Simulation summary

| Formula | Symmetry | lab value | Functional | Result |
|---|---|---|---|---|
| LaPdAsO6 | P312, No. 149 | - | r2SCAN+rVV10 | ρ 6.05 g/cm3; energy relative to competing phases 44 meV atom⁻¹; atomisation energy per atom 5.10 eV per atom |
| KNiO3 | P63/mmc | - | r2SCAN | E_form -1.0 eV per atom |
| LiNbN2 | Pnma, No. 62 | - | r2SCAN+rVV10 | ρ 4.54 g/cm3; energy relative to competing phases -27 meV atom⁻¹; atomisation energy per atom 5.67 eV per atom |
| GdScGe | Pnma, No. 62 | GdScGe (I4/mmm): saturation moment per atom 2.333 μB (approximate) | r2SCAN | maximum local moment m_max 7.44 μB; magnetisation μ_0M 1.48 T; spin polarization ratio at the Fermi energy (absolute value) 67 %; energy by which FM order is favored over the best competing order 72 meV per magnetic atom |
| SrCeN2 | R-3m, No. 166 | - | the RPA on formation and cohesion (on PBEsol's orbitals) | ΔE_f^RPA -1.31 eV per atom |
| Ag2BaO4 | I41/a | - | PBE | ρ 6.34 g/cm3; energy relative to competing phases -85 meV atom⁻¹; atomisation energy per atom 3.72 eV per atom |
| CeTa4B5 | Cmcm, No. 63 | - | PBE | E_form -0.7 eV per atom |
| Mg2Ta7H11 | C2 | - | r2SCAN | energy relative to competing phases 32 meV atom⁻¹; DOS at the Fermi level 0.17 per eV per atom |
| KNiTe | P4/nmm, No. 129 | - | r2SCAN+rVV10 | cell volume per atom 25 Å³/atom |
| Ba2EuI4Cl2 | C2/c, No. 15 | - | PBE | net magnetic moment μ 0.8 Bohr magnetons per atom |
| Sr2Sb2O3Se2 | C2, No. 5 | - | r2SCAN | E_form -1.8 eV per atom |
| PHCl2 | P-1, No. 2 | - | r2SCAN+D4 | E_form -0.6 eV per atom |